[SCAN] AgNiP (space group P4/nmm): V/N = 14.1 A^3/atom
[DFT-PBEsol] Cs3Rb5Te4 (space group Pm): V/N = 47.2 A^3/atom
[DFT-HSE06] Sc3NbO (space group Pm-3m): V/N = 17.4 A^3/atom
[HISS] HgSn3S2Te2 (space group Cm): V/N = 31.0 A^3/atom
[r2SCAN+D3(BJ)] InTe (space group R-3m), -2.4% biaxial strain in the (0001) plane: V/N = 34.9 A^3/atom [lab value: unstrained InTe (Fm-3m): volume = 29.22 Å³/atom (diffraction)]
[DFT-HSE06] TiNbMoZn (space group P4mm), uniaxial strain ∥ [001]: -3%: V/N = 15.8 A^3/atom
[DFT-PBEsol] Al2NP (space group R3m): V/N = 15.0 A^3/atom
[HSE06+D3(BJ)] Hg3As2I2 (space group C2/m), 3 GPa: V/N = 27.4 A^3/atom